C1 Ge2 Sn3 [P3m1] / DFT (LDA) / ΔE$_{f}$: 0.50 eV atom⁻¹
Cd1 Se1 [Fm-3m] / DFT-r2SCAN / mean atomic volume: 23.1 Å³/atom; vs expt.: Cd1 Se1 (P63mc): volume 28.05 Å³/atom (diffraction)
W3MoS4Se4 [Pmm2], +2% biaxial strain in the (010) plane / optB88-vdW / theoretical smallest direct gap: 0.770 eV
Ge1 O8 Si1 Sn2 [P2/m], (001) in-plane biaxial strain of +4.5%, no out-of-plane cell relaxation / DFT-PBEsol / electron band mass: 0.16 m0
ilmenite-type MgGeO$_{3}$ [R-3] / PET-MAD-S 1.6 (machine-learned potential) / G$_{VRH}$: 106.0 GPa / Young's modulus E in the Hill approximation: 266.1 GPa / elastic tensor component C$_{11}$: 373.6 GPa / elastic tensor component C$_{12}$: 139.2 GPa / elastic tensor component C$_{13}$: 80.11 GPa / elastic tensor component C$_{33}$: 305.2 GPa
Al1 F3 [Pm-3m], biaxial ε$_{∥}$ = -2%, (001) plane / vdW-DF-cx (remark: doubtful) / hole conductivity effective mass (directional harmonic mean): 2.622 m0
Mo2 Re1 S8 Zr1 [P3m1], biaxial ε$_{∥}$ = +1.2%, (0001) plane / PBE+D3(BJ) / cell length a: 3.301 Å / unit cell dimension c: 23.69 Å / D$_{calc}$: 5.389 g/cm3 / mean nearest-neighbour (NN) spacing: 2.445 Å / minimum distance from Mo to its nearest neighbors: 2.435 Å / largest Mo–ligand distance in the first coordination shell: 2.438 Å
Cd3ZnS4 [P-43m] / DFT-PBEsol / mean atomic volume: 23.2 Å³/atom
B4 Co1 Fe3 [Pm] / DFT-PBE / magnetic moment per atom: 0.43 μB per atom
paraelectric CsH$_{2}$PO$_{4}$, uniaxial ε_[001] = -4.5%, ε$_{⊥}$ = 0 / DFT-r2SCAN / strain energy per atom: 4.534 meV/atom / uniaxial stress (+ tensile, − compressive): -2.477 GPa
Fe2 Hf1 O6 Sr1 [R3], biaxial ε$_{∥}$ = +1%, (0001) plane / DFT-r2SCAN / ε$_{⊥}$ (normal to the (0001) plane): -0.843 %
Cu1 O2 Sr1 [Cmcm], (001) in-plane biaxial strain of -1.5%, no out-of-plane cell relaxation / PET-OMAD-S (machine-learned potential) / strain energy per atom: 4.723 meV/atom / average in-plane stress (σ$_{xx}$ + σ$_{yy}$)/2 (tensile > 0): -3.779 GPa